Calculated properties

1. CsLu$_{3}$O$_{5}$ (space group C2/m): r2SCANh calculated band gap 3.61 eV
2. ordered In$_{0.5}$Al$_{0.5}$Sb (space group P-4m2): r2SCAN+rVV10 density 5.04 g/cm³, energy above competing phases 7 meV/atom, cohesive energy 3.21 eV/atom
3. NaOsO3 (space group P21/m): r2SCAN energy of formation -1.45 eV/atom
4. BaKNbO$_{4}$ (space group C2/m): DD-RSH-CAM with spin-orbit coupling calculated band gap 7.79 eV
5. AsBiCd$_{2}$O$_{6}$ (space group Cmc2$_{1}$): r2SCAN volume 14.2 Å³/atom
6. Al$_{2}$Se$_{3}$ (space group Cc): HSEsol energy of formation -0.98 eV/atom; vs measured: formation enthalpy -569 kJ/mol (298 K, thermochemical tables)
7. Li2CdGeSe4 (space group P-42m): HSEsol net moment 0.00 μB/atom
8. cubic perovskite KO$_{3}$Ta: HSE06 calculated least direct gap 4.23 eV; vs measured: smallest direct gap 4.15 eV (295 K, spectroscopic ellipsometry)
9. Mn$_{2}$O$_{7}$Si$_{2}$ (space group Cm): r2SCAN+U+rVV10 density 3.83 g/cm³
10. Cr2SbAsO6 (space group Pmc21): r2SCAN volume 11.0 Å³/atom
11. CsFeTiO4 (space group F-43m): r2SCAN+U calculated least direct gap 3.38 eV
12. F$_{2}$NeOV (space group P4mm): r2SCAN+rVV10 volume 11.3 Å³/atom
13. Cl$_{3}$Gd (space group R-3c): r2SCAN density 3.72 g/cm³, energy above competing phases 29 meV/atom, cohesive energy 4.55 eV/atom; vs measured: Cl3Gd (hexagonal, P63/m): density 4.542 g/cm³ (298 K, X-ray density)
14. He2NiMoF6 (space group Fm-3m): r2SCAN volume 12.3 Å³/atom
15. K2NiCl6 (space group Fm-3m): PBE volume 26.2 Å³/atom
16. β-Li$_{3}$N: r2SCAN energy of formation -0.44 eV/atom; vs measured: Li3N (P6/mmm): formation enthalpy -170 kJ/mol (by oxide melt drop solution calorimetry)
17. (H$_{3}$O)Rb$_{2}$(HSO$_{4}$)(SO$_{4}$)·H$_{2}$O (space group P1): r2SCAN volume 15.4 Å³/atom
18. Y3Ni4Si4 (space group Immm): r2SCAN shear modulus 57 GPa, Young's modulus 149 GPa
19. Fe$_{2}$Li$_{2}$Mn$_{3}$O$_{10}$ (space group Cm): r2SCAN+U net moment 0.00 μB/atom
20. B2 CoSc: PBE volume 15.2 Å³/atom; vs measured: volume 15.55 Å³/atom (diffraction)
21. EuH$_{8}$Tc (space group I4mm): r2SCAN calculated band gap 0.00 eV
22. ITeTi (space group P2$_{1}$/m): r2SCAN+rVV10 volume 30.0 Å³/atom
23. BGdO$_{3}$ (space group P2$_{1}$/c): r2SCAN+rVV10 density 6.12 g/cm³, energy above competing phases 33 meV/atom, cohesive energy 7.16 eV/atom
24. Cl$_{4}$Tc (space group P2/c): r2SCAN+rVV10 calculated least direct gap 1.54 eV
25. Ca$_{2}$CdP$_{2}$ (space group Cmc2$_{1}$): r2SCAN volume 23.8 Å³/atom; vs measured: volume 23.95 Å³/atom (296 K, diffraction)
26. Br$_{5}$TeThY (space group Pm): r2SCAN+rVV10 net moment 0.00 μB/atom
27. FeMn$_{2}$Pd$_{6}$Zn (space group I-4m2): r2SCAN energy of formation -0.36 eV/atom
28. double perovskite CoLa$_{2}$O$_{6}$Ru: r2SCAN largest atomic moment 2.54 μB, magnetisation 0.00 T, lead of parallel spins over the best other order -6 meV per magnetic atom
29. ternary skutterudite Co$_{2}$Ge$_{3}$Te$_{3}$: HSE06 calculated least direct gap 1.16 eV; vs measured: band gap 0.77 eV (n-type)
30. (HNO3)2(Cl2) (space group P-1): r2SCAN+D4 net moment 0.00 μB/atom
31. ordered CoI$_{1.5}$Cl$_{0.5}$ (space group C2): a study of an altermagnet's splitting in HSE06 (with r2SCAN+rVV10's k-mesh correction) (remark: from a coarse k-mesh) mean altermagnetic splitting in HSE06 0.103 eV
32. CeIr$_{4}$Ni (space group R3m): r2SCAN calculated band gap 0.00 eV